{"formula": "CsAu", "sg": "Pm-3m", "case": "+1.2% biaxial strain parallel to (110)", "xc": "SevenNet-0 (machine-learned potential)", "V/N [Å³ per atom]": 42, "measured": "unstrained CsAu (Pm-3m): volume 38.60 Å³/atom (293 K, diffraction)"}
{"formula": "Ga2PN", "sg": "P-4m2", "xc": "r²SCAN", "V/N [Å³ per atom]": 15}
{"formula": "NbC", "sg": "P-6m2", "xc": "GGA-PBEsol", "bulk modulus B [GPa]": 287, "measured": "NbC (NaCl type, Fm-3m): bulk modulus 311 GPa"}
{"formula": "TiNbC", "sg": "P3m1", "xc": "GGA-PBE", "V/N [Å³ per atom]": 14}
{"formula": "GaAl2PAs2", "sg": "P3m1", "xc": "GGA-PBEsol", "average electron effective mass [m₀]": 0.33}
{"formula": "Heusler HfCu2Al", "sg": "Fm-3m", "xc": "PET-OMAD-S (machine-learned potential)", "bulk modulus B [GPa]": 133}
{"formula": "In2PN", "sg": "R3m", "xc": "LAK", "remark": "doubtful: it includes the strain energy of another functional's geometry", "formation energy per atom [eV atom⁻¹]": -0.1}
{"formula": "LiPt", "sg": "P-6m2", "xc": "r²SCAN", "intrinsic resistivity at 300 K [μΩ cm]": 4}